Calculated properties

Compound  Space group  Case  Method  Remark  Volume [Å³ per atom]  measured
PtCo4  I4/m  -  GGA-PBEsol  -  11.4  -
Ba2Pd6GeAs  R-3m  -  HSE12s+SOC  -  21.8  -
Ta2Co2AlAs  I-42d  -  r²SCAN  -  15.3  -
Cd4HgS4Te  Cm  +0.8% biaxial strain in the (001) plane  r²SCAN  -  27.4  -
Ag2BiSbS2Cl4  Amm2  -  rev-vdW-DF2  -  23.6  -
Ge6Se5Te  C2/m  +3% uniaxial strain along [100]  PET-MAD-S 1.6 (machine-learned potential)  doubtful: the cells may differ in a second way, such as a distortion that only some of them made, so their differences needn't come from the stated change  23.9  -
A-type gadolinia  -  (10-10)-plane biaxial strain: +1%  GGA-PBEsol  -  14.0  unstrained Gd2O3 (Ia-3): volume 15.70 Å³/atom (diffraction)
Ga3B3As4Sb2  P3m1  (0001)-plane biaxial strain: -1.2%  r²SCAN  -  19.5  -
BiS2 (bismuth disulfide)  C2/m  pressurized to 2 GPa  GGA-PBEsol  -  22.1  -
ZrTi3B2  P-1  (100)-plane biaxial strain: -1.5%  GGA-PBEsol  -  13.3  -
ZrCoZn5  P4/mmm  (001)-plane biaxial strain: -1.6%  r²SCAN  -  15.5  -
Cs2ReCl6 (cesium hexachlororhenate)  Fm-3m  -  GGA-PBEsol  -  29.6  volume 29.96 Å³/atom (diffraction)
Mg2AlSi2  Immm  under uniaxial strain of +1.6% in the [010] direction  r²SCAN  -  18.1  -
AgTlTe2  I-42d  -  r²SCAN  -  35.2  AgTlTe2 (I-4m2): volume 29.23 Å³/atom (diffraction)
In2S2Te  R3m  under uniaxial strain of -1.5% in the [0001] direction  rev-vdW-DF2  -  25.0  -
Ga4In3P5As2  R3m  (0001)-plane biaxial strain: -1.5%  r²SCAN  -  22.8  -
CsCrTe2  R3m  -  MACE-MPA-0 (machine-learned potential)  -  33.6  -
MoSn2S4Se2  C2/m  (001)-plane biaxial strain: +2%  r2SCAN+rVV10  -  23.3  -
Al5Ga3P4As4  P1  under uniaxial strain of -1.5% in the [100] direction  GGA-PBEsol  -  17.2  -
Fe4CoNi3  Fmm2  -  GGA-PBEsol  not the ground state  10.5  -
YOI  R-3m  +1.2% biaxial strain in the (0001) plane  rev-vdW-DF2  -  23.8  -
Mg5BeNiS8  Immm  -  PET-MAD-S 1.6 (machine-learned potential)  -  17.5  -
Zr2TiS2Se4  P3m1  -  r2SCAN+D3(BJ)-ATM  -  23.6  -
Ti3S4SeTe  P3m1  pressurized to 4 GPa  rev-vdW-DF2  -  18.8  -
BeHg3Se2Te2  Pmm2  -  rSCAN  -  29.1  -
1T-NbS2  P-3m1  -  GFN1-xTB (tight binding)  -  15.3  -
CdMg2ZnS4  P3m1  -  HSE  -  22.6  -
YZnPb  P63/mmc  -  PET-MAD-S 1.6 (machine-learned potential)  -  24.0  -
ScCuV2O7  C2  -  PET-OMat-S+D3(BJ) (machine-learned potential)  -  13.0  -
CoPdGeSi3  R3m  -  GGA-PBEsol  -  14.5  -
Sc6AlGaO2  Fmmm  under uniaxial strain of -0.5% in the [010] direction  HSE  -  17.0  -
La2CoO4  Cmce  spin-restricted  GGA-PBEsol  -  12.7  La2CoO4 (Cmce): volume 13.50 Å³/atom (diffraction)